DFT results

| compound | space group | system | method | remark | result |
|---|---|---|---|---|---|
| SrCdB₈O₁₄ | Pmn2₁ | ion: Mn2+, site: Cd | a hybrid's calculation of manganese's light (HSE06 ΔSCF on r2SCAN+U's structure, scaled to measurement) | - | emission energy E_em of Mn²⁺ 2.4 eV |
| Zr₅CN₄ | R3̄m | - | PBEsol | - | B_0 261 GPa |
| Y₅Ge₃C | P6₃/mcm | - | r2SCAN | - | V/N 22.6 Å^3/atom |
| Ba₂Pb₄(OH)₂S₅ | C2 | - | HSE06 | - | calculated E_g^dir 1.43 eV |
| HgMnGe2Te2O12 | P-3 | - | r2SCAN+U | - | B_0 136 GPa |
| monazite-type YPO₄ | - | N substitutional on O | the study of a defect (r2SCAN, along one configuration coordinate) | - | HR factor of the defect 18.1; acceptor emission bandwidth at RT 0.83 eV |
| LiSr₄GdAg₆(AsO₄)₆ | P1̄ | - | r2SCAN | the magnetic order is undecided | magnetization M 0.17 μB per atom |
| Ag₂FeSnSe₄ | Pmn2₁ | - | r2SCAN+rVV10 | - | volumetric mass density 5.67 g cm⁻³; energy relative to competing phases 46 meV per atom; cohesion energy 3.47 eV/atom |
| Ta₂₈O₃₃ | Cmmm | - | r2SCAN | - | equilibrium crystal shape (ECS) elongation 1.13; flatness of the equilibrium crystal shape 2.38; relative area of the most exposed facet family in the Wulff construction 54 %; weighted surface energy of the Wulff shape 1.15 J/m2; 5 nm particle formation energy -2.186 eV/atom; sphericity of the equilibrium crystal shape 0.75 |
| Cs₄CuCl₅ | Pm | - | r2SCAN | - | V/N 35.2 Å^3/atom |
| K2VSbSe2S3 | P21/m | - | r2SCAN+rVV10 | - | volumetric mass density 3.25 g cm⁻³; energy relative to competing phases 38 meV per atom; cohesion energy 3.67 eV/atom |
| La₃Bi₅O₁₂ | P1̄ | - | r2SCANh | - | V/N 17.8 Å^3/atom |
| AgGa5Se8 | P1 | - | the study of doping limits (r2SCAN+rVV10, against HSE06's band edges) | - | p-type doping limit relative to the valence band maximum 0.38 eV; depth of the n-type pinning level below the bottom of the conduction band 0.42 eV; lesser of the p-type doping limit above E_V and the n-type doping limit below E_C 0.38 eV |
| Mg₂InSbTe₂ | Cmc2₁ | - | HSE06 | - | formation energy per atom -0.73 eV/atom |
| SnSiF₆ | R3̄ | - | HSE06 | - | calculated E_g^dir 6.16 eV |
| KMnS2 | C2/m | - | r2SCAN | - | formation energy per atom -1.07 eV/atom |
| Cs₂In₂SiSe₆ (110) surface | I4/mcm | - | r2SCAN+rVV10 | - | surface energy per unit area 0.26 J/m2 |
| LiZr₂O₂N | P3̄m1 | - | r2SCAN | - | B_0 145 GPa |
| PdTaO₄ | Cmmm | - | r2SCAN | - | volumetric mass density 8.24 g cm⁻³; energy relative to competing phases 104 meV per atom; cohesion energy 5.81 eV/atom |
| CuMg₂GaSe₄ (102) surface | I4̄2m | - | r2SCAN | - | surface energy per unit area 0.50 J/m2 |
| FeCo₂BeSi₂ | Cmmm | - | r2SCAN | - | modulus of elasticity in shear 145 GPa; modulus of elasticity in tension 363 GPa |
| MgBeSn2P4 | I-4 | (103) surface | r2SCAN | may be polar | surface energy per unit area 0.91 J/m2 |
| PdTi₃₉N₄₀ | Cm | neutral missing N atom, N-rich | r2SCAN | - | formation enthalpy 0.45 eV |
| HfTlB | R3̄m | - | r2SCAN | - | formation energy per atom -0.45 eV/atom |